Sc5RhPd4 [P4/mmm] by MACE-MPA-0 (machine-learned potential) => E_f -0.9 eV per atom
NbTi3Se8 [P-3m1] by MACE-MPA-0 (machine-learned potential) (remark: doubtful: it includes the strain energy of another functional's geometry) => E_f -1.0 eV per atom
Ta2Sn3Zr3N2 [Fmmm] by hybrid DFT (HSE06) => E_f -0.1 eV per atom
Al3GaInSb5 [Cm] by DFT (PBEsol) => E_f -0.1 eV per atom
Ni7PdPtRu3 [Pmmm] by AM05 (remark: doubtful: it includes the strain energy of another functional's geometry) => E_f 0.2 eV per atom
RhC6N6H3 [P-31m] by revTPSS (remark: doubtful: it includes the strain energy of another functional's geometry) => E_f 0.3 eV per atom
Cd4SnS3Te2 [R3m] by rev-vdW-DF2 => E_f -0.4 eV per atom
MgSnSeTe [P63mc] by r2SCAN+rVV10 => E_f -0.7 eV per atom
MnTe2 [R-3m] by TM (remark: doubtful: it includes the strain energy of another functional's geometry) => E_f -0.3 eV per atom [experimental value: MnTe2 (Pa-3): formation enthalpy -125.6 kJ/mol]
Cu6RbCsSe4 [Cm] by SevenNet-l3i5 (machine-learned potential) => E_f -0.4 eV per atom
Na4SO5 [I4] by hybrid DFT (HSE06) => E_f -1.5 eV per atom
PdRh4Si2 [R-3m] by DFT (PBEsol) => E_f -0.5 eV per atom
delta′-Ti2N [I41/amd] by rSCAN (remark: doubtful: it includes the strain energy of another functional's geometry) => E_f -1.5 eV per atom [experimental value: Ti2N (P42/mnm): formation enthalpy -397.4 kJ/mol (handbook value quoted as experimental)]
CsCdP3O6 [R3] by DFT (PBEsol) => E_f -1.8 eV per atom
Be4CsAs2P [C2/m] by hybrid DFT (HSE06) => E_f -0.3 eV per atom
UNaO4 [R-3m] by MS-PBEl => E_f -2.3 eV per atom